Simulation summary

DFT (r2SCAN) run on distrontium iridium tetroxide (space group I4/mmm, tetragonal) (remark: the magnetic order is undecided) finished: magnetic moment = 0.1 μB/atom [measured: Sr2IrO4 (K2NiF4 type): saturation moment per atom = 0.02 μB (in a saturating field, weak ferromagnetism of canted antiferromagnet, isothermal magnetisation)]
the study of a defect (r²SCAN, against HSE06's band edges) run on δ′-SrSiO3 (space group P21/c), interstitial F finished: interstitial's formation energy in mid-gap, from its element = -2.18 eV
r²SCAN+rVV10 run on CaAgSeF (space group P4/nmm, tetragonal) finished: magnetic moment = 0.0 μB/atom
r²SCAN, against HSE06's band edges run on Y3AlO6 (space group Cmc21), interstitial Ag finished: defect's donor level, below the conduction-band bottom = 1.48 eV, defect's acceptor level, above the valence-band top = 4.60 eV, defect's deepest level, from the nearer band edge = 1.48 eV
r²SCAN, against HSE06's band edges run on scandium(III) sulfide (space group Fddd, orthorhombic), Mg_Sc defect finished: defect's donor level, below the conduction-band bottom = 1.80 eV, defect's acceptor level, above the valence-band top = 0.20 eV, defect's deepest level, from the nearer band edge = 0.20 eV, peak of the defect's emission = 1.24 eV, defect's classical barrier to capture = 0.71 eV
r²SCAN+rVV10 run on Zn4SeS3 (space group R3m) finished: calculated band gap = 2.1 eV
hybrid DFT (HSE06) run on MgAl2Se4 (space group I-4, tetragonal) finished: calculated band gap = 3.8 eV
DFT (r2SCAN) run on Y3RuO7 (space group C2221, orthorhombic), (011) surface plane finished: surface energy = 1.1 J/m2
BEEF-vdW, on RPBE's structures run on Pd2CuGa6 (space group P-3m1), (01-11) surface (remark: relaxed again to a volume 8% larger than its try's) finished: adsorption energy of OH by BEEF-vdW = -0.18 eV, adsorption energy of OOH by BEEF-vdW = 3.07 eV, adsorption energy of OH less that of OOH by BEEF-vdW = -3.26 eV
DFT (r2SCAN) run on CaIrB (space group Cmce, orthorhombic) finished: density = 7.51 g/cm³, energy above competing phases = 15 meV/atom, cohesive energy = 5.76 eV/atom, states at Fermi level = 0.30 per eV per atom
DFT (r2SCAN) run on langasite-type La3Ga5ZrO14 finished: electronic permittivity by r2SCAN = 3.86
DFT (r2SCAN) run on Ir2Al3 (space group Immm, orthorhombic), (015) surface plane finished: work function = 4.6 eV
the study of adsorption in BEEF-vdW (on RPBE's structures) run on MnCo3Ge2 (space group P-3m1, trigonal), (11-20) surface plane, slab: large finished: spread of the adsorption energy of O over BEEF-vdW's ensemble = 0.21 eV
evGW0 from r²SCAN run on beta-hafnium nitride chloride finished: least direct gap by evGW0 = 4.03 eV [measured: smallest direct gap = 4.0 eV (powder, optical spectroscopy)]
DFT (r2SCAN) run on Th2Cu2Tl (space group Cmmm) finished: density = 11.33 g/cm³, energy above competing phases = -11 meV/atom, cohesive energy = 4.58 eV/atom, states at Fermi level = 0.84 per eV per atom
DFT (r2SCAN) run on SrIrGa3 (space group Cmcm) finished: volume = 20 Å³/atom
DFT (r2SCAN) run on Y5Ga3 (space group P63/mcm, hexagonal) finished: magnetic moment = 0.1 μB/atom
G0W0 from r²SCAN (with r²SCAN's spin-orbit coupling added) run on Na4HgSe3 (space group Cc, monoclinic) finished: calculated least direct gap by G0W0 with spin-orbit coupling = 2.87 eV, calculated excess of the least direct gap over the band gap by G0W0 with spin-orbit coupling = 0.00 eV
r²SCAN+rVV10 run on La3Co2Sn7 (space group Cmmm, orthorhombic) finished: largest atomic moment = 0.65 μB, magnetisation = 0.05 T, size of the spin polarisation at Fermi level = 26 %
r²SCAN+rVV10 run on BaSrPrNbO6 (space group P-1) finished: shear modulus = 60 GPa, Young's modulus = 157 GPa
GW (G0W0 from r²SCAN) run on alacranite (As8S9), start: r²SCAN finished: calculated band gap = 2.8 eV
DD-r²SCANH with spin-orbit coupling run on Bi7Ta3O18 (space group C2/m, monoclinic) finished: calculated band gap = 3.7 eV
DFT (r2SCAN) run on VFe3Al2 (space group P-3m1, trigonal) finished: density = 6.23 g/cm³, energy above competing phases = 59 meV/atom, cohesive energy = 4.51 eV/atom, states at Fermi level = 0.62 per eV per atom
the study of a defect (r²SCAN, against HSE06's band edges) run on ilmenite-type zinc metatitanate, Ni_i defect finished: defect's formation energy in mid-gap, under the growth that favours it = 0.46 eV, interstitial's formation energy in mid-gap, from its element = 0.46 eV
DFT (r2SCAN) run on Ba2ThO4 (space group Pbam) finished: electronic permittivity by r2SCAN = 3.88
r²SCAN+U run on Na2FeAlSi4O12 (space group C2, monoclinic) finished: largest atomic moment = 3.99 μB, magnetisation = 0.00 T, lead of parallel spins over the best other order = -4 meV per magnetic atom
hybrid DFT (HSE06) run on K2PdC2 (space group P-3m1, trigonal) finished: calculated band gap = 2.3 eV [measured: optical gap = 2.55 eV (at the absorption edge's inflection point, at an unstated temperature, by diffuse reflectance, on a powder)]
r²SCAN+rVV10 run on TiBi4 (space group P4/mcc, tetragonal) finished: bulk modulus = 36 GPa
RPBE run on NiAuIn2 (space group P-3m1), (10-10) surface, no spin finished: work function = 3.8 eV
HSE06+D3 run on BiInO4 (space group P21/c, monoclinic) finished: calculated band gap = 1.4 eV
the study of adsorption in HSE06+D4 (starting from r²SCAN's structures) run on Li5GeP3 (space group C2/c, monoclinic), (100) surface plane finished: adsorption energy of S by HSE06+D4 = -0.79 eV
DFT (r2SCAN) run on Mg8Tl (space group C2/m, monoclinic) finished: density = 3.27 g/cm³, energy above competing phases = 8 meV/atom, cohesive energy = 1.77 eV/atom, states at Fermi level = 0.38 per eV per atom